According to DFT-PBEsol, AuCoS2 (space group C2/c) has an enthalpy of formation of -0.4 eV/atom. At the LAK level, HfZrTiN3 (space group P21/m, no. 11) (remark: doubtful: it includes the strain energy of another functional's geometry) shows an enthalpy of formation of -1.8 eV/atom. At the DFT-HSE06 level, Ca4MgTe5 (space group R-3m, no. 166) (3 GPa) shows a relative change in volume ΔV/V0 of -6.171 %. At the DFT-HSE06 level, Ba2Cu2BiSbF2 (space group P4mm, no. 99) shows a calculated energy band gap of 0.0 eV. According to DFT-HSE06, Sc4BiSe3 (space group Cmmm, no. 65) has an electronic density of states near the Fermi level (within about 0.4 eV) of 0.422 states/eV per atom. According to DFT-PBEsol, CrGa (space group P4/nmm, no. 129) has a cell volume per atom of 13 Å^3/atom. In experiments on CrGa (R-3m), the volume is 13.78 Å³/atom (diffraction). At the DFT-r2SCAN level, Ta7V (space group Pmmm, no. 47) ((100) in-plane biaxial strain of -1.6%) shows a unit-cell parameter a of 3.332 angstrom, a unit cell dimension b of 4.571 angstrom, a lattice constant c of 9.099 angstrom, a volumetric mass density of 15.79 g/cc, an average nearest-neighbor distance ⟨dNN⟩ of 2.780 angstrom and a shortest V–X distance (X in the first shell) of 2.726 angstrom. According to DFT-PBEsol, InN ([1-100], [11-20] shear strain component = +1.12%) has an E_strain of 0.323 meV atom⁻¹ and a shear stress σs of 0.585 GPa. At the r2SCAN+rVV10 level, TaCu (space group P21/m, no. 11) (with the lattice vectors of TaRh) shows a calculated energy band gap of 0.0 eV. According to optB88-vdW, TiNi2Pt (space group P4/mmm, no. 123) ((001) in-plane biaxial strain of -3%) has an average vF of 3.098 10⁵ m/s. At the HISS level, IrCoZn6 (space group Pmm2, no. 25) shows a calculated energy band gap of 0.0 eV. At the DFT-r2SCAN level, Au7AgPdSn3 (space group Imm2, no. 44) shows a cell volume per atom of 19 Å^3/atom. According to DFT-r2SCAN, Ta2VO6 (space group P42/mnm) (+2% biaxial strain in the (001) plane) (remark: not the ground state) has an εzz (z normal to the (001) plane) of -1.343 %. According to PET-OMat-S+D3(BJ) (machine-learned potential), C22H12Se4 (space group P-1, no. 2) (remark: without LO-TO splitting) has a highest phonon wavenumber at q = 0 (without LO–TO splitting) of 3133 cm-1. At the DFT (LDA) level, BaIrRhO6 (space group P-31m, no. 162) (remark: doubtful: it includes the strain energy of another functional's geometry) shows an enthalpy of formation of -1.7 eV/atom. According to DFT-PBEsol, Cd2Zn3Te5 (space group I-4m2) has a bulk modulus K of 47 GPa.